We ran PBEsol on TaCuCoAl [P4mm, #99] (remark: without LO-TO splitting) and found that its highest phonon wavenumber at q = 0 (without LO–TO splitting) is 325 1/cm. When BaMnPb2 [I4/mmm, #139] is calculated with PET-OMat-S (machine-learned potential) (remark: not the ground state; without LO-TO splitting), the highest phonon wavenumber at q = 0 (without LO–TO splitting) is 171 1/cm. We ran BLYP on 9R Li [R-3m] (-1% uniaxial strain along [0001]) (remark: without LO-TO splitting) and found that its highest phonon wavenumber at q = 0 (without LO–TO splitting) is 284 1/cm. When cubic HgTe [F-43m, #216] is calculated with PBEsol (remark: without LO-TO splitting), the highest phonon wavenumber at q = 0 (without LO–TO splitting) is 110 1/cm. In the lab, HgTe (zinc blende, F-43m) shows a highest zone-centre phonon of 116 cm⁻¹ (film, 1.5 K, resonant Raman scattering).